First-principles data

Crystal  Symmetry  Functional  Remark  Mean atomic volume [Å3/atom]  experimental value
PtFe  Pmma, No. 51  DFT-PBEsol  -  13  PtFe (P4/mmm): volume = 13.80 Å³/atom (diffraction)
Fe₅Rh₃  Im3̄m, No. 229  DFT-PBEsol  -  13  -
Ba₆ZrO₈  Fm3̄m, No. 225  rigid-ion Morse (force field)  -  21  -
SrSeO₄  I4₁/a, No. 88  DFT-HSE06  -  14  SrSeO4 (P21/c): volume = 14.52 Å³/atom (diffraction)
InPd₂SnBi  C2/m, No. 12  PET-OMat-S (machine-learned potential)  -  23  -
Fe₃GaAl  R3̄m, No. 166  DFT-PBEsol  -  13  -
Ba₄Pd₈As₄Bi₃Sb  Amm2, No. 38  DFT-r2SCAN  -  24  -
Fr₂TlAlF₆  Fm3̄m, No. 225  DFT-r2SCAN  -  19  -
BaY₃Ru  Pmma, No. 51  DFT-r2SCAN  -  34  -
NbRu6Al5  Immm  DFT-r2SCAN  -  14  -
Li₉Mg₂CoO₃  P3̄m1, No. 164  DFT-PBEsol  -  13  -
ordered Al₀.₇₅Ga₀.₂₅As₀.₇₅Sb₀.₂₅  Cm, No. 8  DFT-PBEsol  -  24  -
MgPb₄S₂Se₃  R3m, No. 160  DFT-PBEsol  -  26  -
K₃InBr₄  I4/mmm, No. 139  DFT-PBEsol  -  35  -
TiTaNbMn₃  I4/mmm, No. 139  DFT-PBEsol  -  13  -
CoPtCu₁₂  R3̄, No. 148  DFT-PBEsol  not the ground state  12  -